Calculated properties

- Mg2Cu2ZnSi [C2/m]: r²SCAN net moment 0.00 μB per atom
- rhombohedral Yb3LuMg3Al [R-3m]: r²SCAN net moment 0.00 μB per atom
- orthorhombic Cu3GeO5 [Pmm2]: PBEsol net moment 0.00 μB per atom
- cubic double perovskite Sr2CoFeO6: r2SCAN+U net moment 0.70 μB per atom [expt.: SrFe0.5Co0.5O3 (alloy, Pm-3m): saturation moment per atom 0.6 μB]
- KTi2F7 [P2/m]: r2SCAN+U net moment 0.00 μB per atom
- orthorhombic CuGa [Cmcm]: r2SCAN+rVV10 net moment 0.00 μB per atom
- GdSnGe [Cmcm]: r²SCAN net moment 0.00 μB per atom
- hexagonal Pt2TlBi [P-6m2]: r²SCAN net moment 0.00 μB per atom
- NaNb2Se4 [Pnnm]: r2SCAN+rVV10 net moment 0.00 μB per atom
- tetragonal SrAgSeF [P4/nmm]: r²SCAN net moment 0.00 μB per atom
- Hf3Zn4Ge2 [P-62m]: r²SCAN net moment 0.00 μB per atom
- tetragonal MgBeI4 [I4_1/a]: r²SCAN net moment 0.00 μB per atom
- hexagonal YOs3B2 [P6/mmm]: r²SCAN net moment 0.00 μB per atom
- hexagonal BaMgAsH [P6_3mc]: r²SCAN net moment 0.00 μB per atom
- monoclinic K3NaFeCl6 [P2_1/m]: r2SCAN+U (remark: the magnetic order is undecided) net moment 0.36 μB per atom
- KPb2F5 [I4/mcm]: PBE net moment 0.00 μB per atom
- triclinic CrV5O6 [P-1]: r2SCAN+U net moment 0.00 μB per atom
- rhombohedral zirconium sulfocarbide [R-3m]: r²SCAN net moment 0.00 μB per atom
- hexagonal RbPt3Hg4Bi [P6/mmm]: r²SCAN net moment 0.00 μB per atom
- monoclinic KFeTiO4 [Pc]: r2SCAN+U net moment 0.00 μB per atom
- NiMnI2 [P-4m2]: r2SCAN+rVV10 net moment 0.00 μB per atom
- monoclinic PtIBr [Pc]: r2SCAN+rVV10 net moment 0.00 μB per atom
- hexagonal NbNiP [P-62m]: r²SCAN net moment 0.00 μB per atom
- LaCd3P3 [P63/mmc]: r²SCAN net moment 0.00 μB per atom
- orthorhombic Pb3EuS4 [Cmmm]: r2SCAN+rVV10 (remark: the magnetic order is undecided) net moment 0.87 μB per atom
- monoclinic Ag2Sn2Se3 [Cm]: PBE net moment 0.00 μB per atom
- K2Li2TiS4 [I-42m]: r2SCAN+rVV10 net moment 0.00 μB per atom
- monoclinic Sr2Ge3O8 [C2/m]: HSE06 net moment 0.00 μB per atom
- hexagonal MgH(BH4) [P6_1]: r²SCAN net moment 0.00 μB per atom
- monoclinic LuHf3N5 [Cm]: r2SCAN+rVV10 net moment 0.00 μB per atom
- SrTl [Pm-3m]: r²SCAN net moment 0.00 μB per atom
- Cs7PdP [Cmcm]: r²SCAN net moment 0.00 μB per atom